Computed values

1. Sn2NiCu5 (space group Pm), uniaxial strain ∥ [001]: +0.8%: DFT (PBEsol) unit-cell parameter a 4.663 angstrom, lattice parameter b 4.277 angstrom, length of lattice vector c 5.446 angstrom, calculated density 9.385 g cm⁻³, average nearest-neighbor distance 2.579 angstrom, minimum first-shell coordination distance d_min of Cu 2.546 angstrom
2. Ta4HfC5 (space group C2/m): DFT (PBEsol) unit-cell parameter a 10.49 angstrom, lattice parameter b 3.160 angstrom, length of lattice vector c 7.747 angstrom, calculated density 14.30 g cm⁻³, average nearest-neighbor distance 2.221 angstrom, conventional-cell β 119.5 degrees
3. Ti3Fe2Bi6O18 (space group Cm): PBE+U unit-cell parameter a 5.734 angstrom, lattice parameter b 5.569 angstrom, length of lattice vector c 24.87 angstrom, conventional-cell β 95.50 degrees
4. SnPtCuAu (space group F-43m): DFT (PBE) unit-cell parameter a 6.471 angstrom, calculated density 14.08 g cm⁻³, average nearest-neighbor distance 2.802 angstrom
5. PbSn2In3Na2 (space group Pmmm): DFT (PBE) unit-cell parameter a 4.674 angstrom, lattice parameter b 4.798 angstrom, length of lattice vector c 9.616 angstrom, calculated density 6.431 g cm⁻³, average nearest-neighbor distance 3.334 angstrom
6. VAlC2 (space group P3m1), under biaxial strain of +2% in the (0001) plane: DFT (PBE) unit-cell parameter a 3.447 angstrom, length of lattice vector c 9.041 angstrom, calculated density 3.640 g cm⁻³, average nearest-neighbor distance 1.964 angstrom, minimum first-shell coordination distance d_min of Al 1.996 angstrom, first-shell Al bond distance (max.) 2.168 angstrom
7. wurtzite InP, uniaxial strain ∥ [0001]: +3%: DFT (PBE) unit-cell parameter a 4.179 angstrom, length of lattice vector c 7.103 angstrom, calculated density 4.507 g cm⁻³, average nearest-neighbor distance 2.584 angstrom, minimum first-shell coordination distance d_min of P 2.584 angstrom, first-shell P bond distance (max.) 2.627 angstrom [observed: InP (P63mc): a = 4.142, c = 6.801 Å (nanostructure, X-ray diffraction); unstrained InP (zincblende, F-43m): density = 4810 kg/m³ (298 K)]
8. Ga2AlSbAs2 (space group P3m1): DFT (PBE) unit-cell parameter a 4.183 angstrom, length of lattice vector c 10.25 angstrom, calculated density 4.685 g cm⁻³, average nearest-neighbor distance 2.517 angstrom, minimum first-shell coordination distance d_min of Sb 2.620 angstrom, first-shell Sb bond distance (max.) 2.683 angstrom
9. Mo2S3Se, 2D sheet: r2SCAN meta-GGA unit-cell parameter a 3.217 angstrom, lattice parameter b 5.567 angstrom, average nearest-neighbor distance 2.424 angstrom, distance between the outermost atomic planes 3.259 angstrom
10. W4Se7Te (space group P3m1), -1.2% biaxial strain in the (0001) plane: PBE+D3(BJ) unit-cell parameter a 3.266 angstrom, length of lattice vector c 25.95 angstrom, calculated density 9.810 g cm⁻³, average nearest-neighbor distance 2.544 angstrom, minimum first-shell coordination distance d_min of Se 2.524 angstrom, first-shell Se bond distance (max.) 2.532 angstrom
11. Mo4S5Se3 (space group P3m1), +1.2% biaxial strain in the (0001) plane: PBE+D3(BJ) unit-cell parameter a 3.234 angstrom, length of lattice vector c 24.54 angstrom, calculated density 5.836 g cm⁻³, average nearest-neighbor distance 2.441 angstrom, minimum first-shell coordination distance d_min of Se 2.526 angstrom, first-shell Se bond distance (max.) 2.527 angstrom
12. CuNa2F4 (space group P21/c): DFT (PBEsol) unit-cell parameter a 3.302 angstrom, lattice parameter b 9.216 angstrom, length of lattice vector c 5.631 angstrom, calculated density 3.600 g cm⁻³, average nearest-neighbor distance 2.017 angstrom, conventional-cell β 92.81 degrees [observed: a = 3.267 Å (single crystal, single-crystal X-ray diffraction, on the paper's own axes)]